Compound & Symmetry & System & Method & Remark & Result & observed \\
\hline
NbV3Ni4 & I4mm & - & PET-OMat-S (machine-learned potential) & - & polycrystalline transverse sound velocity 2.655 km s⁻¹; Debye temperature (elastic) 381.5 K & - \\
Cd$_2$HgSe$_4$Zn & Cm & - & sX-LDA & - & calculated bandgap energy 1.07 eV & - \\
AsNbSi & P4/nmm & -3% biaxial strain parallel to (110), zero out-of-plane strain & HSE03 & - & mean density of states in a window of roughly ±0.2 eV centred on E$_F$ 0.171 states/eV per atom; E$_{strain}$ 44.07 meV per atom; mean in-plane stress σ$_∥$ (positive = tensile) -15.99 GPa & - \\
Al$_2$AsGaInN$_3$ & Pm & - & DFT (r2SCAN) & - & mean density of states in a window of roughly ±0.2 eV centred on E$_F$ 0.084 states/eV per atom & - \\
Mo$_4$TaW$_3$ & Pmmm & - & PET-OMat-S (machine-learned potential) & without LO-TO splitting & maximum zone-center phonon frequency (no LO-TO splitting) 256 1/cm & - \\
Ag$_2$HgSiTe$_4$ & Pmn2$_1$ & - & DFT (r2SCAN) & - & formation energy from the elements -0.14 eV/atom & - \\
B$_4$InP$_5$ & R3m & - & hybrid DFT (HSE06) & - & formation energy from the elements -0.23 eV/atom & - \\
AuCaGeZn$_2$ & I4mm & - & MS2 & - & calculated bandgap energy 0.00 eV & - \\
LiRh2Ga & Fm-3m & - & GAM & - & mean density of states in a window of roughly ±0.2 eV centred on E$_F$ 0.786 states/eV per atom; ⟨v$_F$⟩ 4.793 10⁵ m/s & - \\
2H-AlCuO$_2$ & - & biaxially strained by -3.6% in the (11$\bar{2}$0) plane & WC & - & atomic volume 9.5 A^3/atom & unstrained AlCuO2 (P63/mmc): volume 9.99 Å³/atom (diffraction) \\
LuRb$_2$S$_4$Sc & P2/m & - & DFT-PBEsol & - & lowest Γ-point phonon frequency excluding acoustic modes (imaginary reported as negative) 65.48 1/cm; average high-frequency dielectric constant 5.527; directionally averaged long-wavelength refractive index 2.351 & - \\
AgCl$_4$Cu$_3$ & I$\bar{4}$2m & - & PBEsol+D3 & - & formation energy from the elements -0.42 eV/atom & - \\